orthorhombic YScS$_3$ (yttrium scandium sulfide) in Cmcm was studied in DFT-PBEsol, where its volume equals 19.9 Å3/atom. Within DFT (r2SCAN), tetragonal ZrMoGe (zirconium molybdenum germanide) in I4/mmm is found to have a volume of 17.7 Å3/atom. Within hybrid DFT (HSE06), tetragonal Na$_2$BeSiO$_4$ in I$\bar{4}$ is found to have a volume of 10.6 Å3/atom. When Na2BeSiO4 (Pca21) is measured, the volume is 10.51 Å³/atom (diffraction). Within DFT (r2SCAN), cubic Mg-Pd-Zn compound MgPdZn$_2$ in Fm$\bar{3}$m is found to have a volume of 14.9 Å3/atom. cubic cesium trifluoride in Pa$\bar{3}$ was studied in DFT (r2SCAN), where its volume equals 24.1 Å3/atom. cubic LiRhPdGe (lithium rhodium palladium germanide) in F$\bar{4}$3m was studied in DFT (r2SCAN), where its volume equals 13.0 Å3/atom. orthorhombic LiSr$_2$PdH$_5$ (lithium strontium palladium hydride) in Pmmm was studied in r2SCAN+rVV10, where its volume equals 12.3 Å3/atom. rhombohedral Na$_2$TaVO$_6$ (sodium tantalum vanadium oxide) in R3 was studied in DFT (r2SCAN), where its volume equals 11.2 Å3/atom.